Simulation summary

Q: What does DFT-HSE06 give for a neutral Ta-on-Nb antisite (site 1 of 2) in TiTa3Nb2C3 (P3m1) (36-atom cell)?
A: The DOS within ~0.4 eV of E_F is 0.334 states/eV per atom.

Q: What does DFT-r2SCAN give for the (001) surface of Ti5VIr6 (Immm) (12.1 Å film)?
A: The work function is 4.59 eV.

Task: estimate the DFT-HSE06 result for a neutral arsenic self-interstitial (As_i) in Ga8P3As5 (P2) (supercell of 32 atoms).
Answer: calculated largest spacing between adjacent energy levels near the Fermi level 0.525 eV, calculated highest occupied to lowest unoccupied eigenvalue gap 0.521 eV, net spin magnetic moment per cell 1 Bohr magnetons and largest atomic spin magnetic moment 0.169 Bohr magnetons

Measurements on undoped CaSnO3 (R-3) find a band gap of 4.4 eV (powder, optical absorption).
Task: estimate the r2SCAN50 result for a selenium-for-tin substitution (Se_Sn) in ilmenite-type calcium stannate (1 out of 6).
Answer: calculated largest spacing between adjacent energy levels near the Fermi level 6.574 eV and calculated highest occupied to lowest unoccupied eigenvalue gap 6.574 eV

Q: What does DFT (LDA) give for Cl substituting for F in BaCuSeF (P4/nmm) (1 in 8) (remark: doubtful: it includes the strain energy of another functional's geometry)?
A: The substitutional energy is 3.07 eV.

Q: What does DFT-r2SCAN give for a ruthenium-for-iron substitution (Ru_Fe) (site 1 of 3) in FeGa (R-3m) (1 out of 13) (remark: doubtful)?
A: The net spin magnetic moment per cell is 30.59 Bohr magnetons.

Q: What does DFT-r2SCAN give for In5Te2SeS2 (11-20) (R-3m) (4.1 Å thick layer)?
A: The mean nearest-neighbour distance is 2.708 Å, the z_max − z_min of the slab's atomic positions is 3.005 Å and the minimum atomic pair distance r_min is 2.521 Å.

Task: estimate the DFT-PBEsol result for neutral antisite tellurium on the selenium sublattice (Te_Se) (site 4 of 4) in Mg2Zn3Se4Te (R3m) (40-atom supercell, referenced to the pure elements).
Answer: ΔE_f 0.99 eV